Simulation summary

HSE06@PBE run on cubic ZrO2 in Fm-3m finished: calculated lowest direct band-gap energy E_dir = 5.651 eV [measured: ZrO2 (monoclinic, P21/c): smallest direct gap 5.3 eV (electron energy loss spectroscopy)]
r2SCAN meta-GGA run on Ba4CaSn5O15 in P4/mmm (remark: doubtful) finished: harmonic mean of the directional hole effective masses = 1.240 m₀
DFT (PBEsol) run on ordered ZnSe0.5Te0.5 in P3m1, biaxially strained by +1% in the (0001) plane finished: out-of-plane strain normal to (0001) = -0.576 %
PET-MAD-S 1.6 (machine-learned potential) run on TaNbP2 in Imm2 (remark: without LO-TO splitting) finished: top zone-centre optical mode = 366 cm⁻¹
r2SCAN meta-GGA run on W2TiVO8 in Pmmm (remark: doubtful) finished: cell volume per atom = 11 Å³/atom
PET-OMat-S (machine-learned potential) run on Hf2Zr2NbN5 in I4/mmm, -1% biaxial strain in the (110) plane finished: cell volume per atom = 12 Å³/atom
PW91 run on aluminum nitride (AlN), under +3.6% shear between [0001] and [11-20] finished: conduction-band effective mass = 0.29 m₀
DFT (PBEsol) run on zirconium(IV) sulfide (ZrS2) in P4_2/nmc finished: cell volume per atom = 20 Å³/atom